| Formula | Symmetry | Case | Theory | Remark | Result | observed |
|---|---|---|---|---|---|---|
| Ba4PbTi5O15 | P4/mmm | -1% uniaxial strain along [110] | PBE | - | cell volume per atom 12.8 A^3/atom | - |
| SnGeO2 | - | sheet, +1.2% uniaxial strain along a shortest lattice vector | HSEsol | - | IP 6.13 eV | - |
| ordered Sn0.25Si0.75 | P-4m2 | - | PBE | - | computed minimum vertical band gap 0.502 eV | - |
| Cd3ZnSeTe3 | R3m | - | PET-OMat-S (machine-learned potential) | - | VRH shear modulus G 15.00 GPa; VRH Young's modulus 39.78 GPa; elastic stiffness c11 61.10 GPa; elastic stiffness c12 27.58 GPa; elastic stiffness c13 24.34 GPa; elastic stiffness c33 68.88 GPa | - |
| ordered Zr0.5Ti0.5O2 | Cmmm | -1.6% biaxial strain in the (100) plane | PBE | without LO-TO splitting | top zone-centre optical mode 790 cm^-1 | unstrained Zr0.5Ti0.5O2 (alloy, Pbcn): highest zone-centre phonon = 799 cm⁻¹ (Raman spectroscopy) |
| B3NP2 | P3m1 | +1.5% uniaxial strain along [11-20], other dimensions held | GFN1-xTB (tight binding) | - | computed minimum vertical band gap 0.189 eV | - |
| InScN2 | P3m1 | - | LDA | - | computed energy gap 1.07 eV | - |
| BaAl2 | Fd-3m | - | WC | - | cell volume per atom 24.9 A^3/atom | - |
| InN | P63/mmc | - | PET-OMAD-S (machine-learned potential) | - | bulk modulus B 162 GPa | InN (wurtzite, P63mc): bulk modulus = 140 GPa (X-ray) |
| Pb2NbSnO6 | P4/mmm | - | PBE | - | cell volume per atom 14.1 A^3/atom | - |
| TlAlAs2 | P4/mmm | - | PBEsol | - | a 3.522 Å; c 6.885 Å; density ρ 7.412 g/cm3; average nearest-neighbor distance ⟨d_NN⟩ 2.782 Å; distance from aluminum to the closest atom in its first coordination shell 2.789 Å; longest Al bond length in the first coordination shell 2.789 Å | - |
| Ga4AlP3As2 | Cm | - | GFN1-xTB (tight binding) | without LO-TO splitting | top zone-centre optical mode 384 cm^-1 | - |
| GaAlO3 | R32 | - | GW (G0W0@PBE) | - | computed energy gap 6.33 eV | GaAlO3 (alloy, R-3c): band gap = 6.45 eV (film, XPS energy-loss onset) |
| Pt3NiSi4 | Pm | - | PET-MAD-S 1.6 (machine-learned potential) | - | cell volume per atom 14.3 A^3/atom | - |
| ThCr2Si2-type SrPd2Sb2 | - | - | PET-MAD-S 1.6 (machine-learned potential) | - | cell volume per atom 23.7 A^3/atom | - |
| cubic BaCl2 | Fm-3m | +1.5% uniaxial strain along [001], other dimensions held | LDA | - | hole conductivity effective mass (directional harmonic mean) 1.051 m_0; total energy per atom referenced to zero strain 1.104 meV per atom; uniaxial stress (+ tensile, − compressive) 0.893 GPa | - |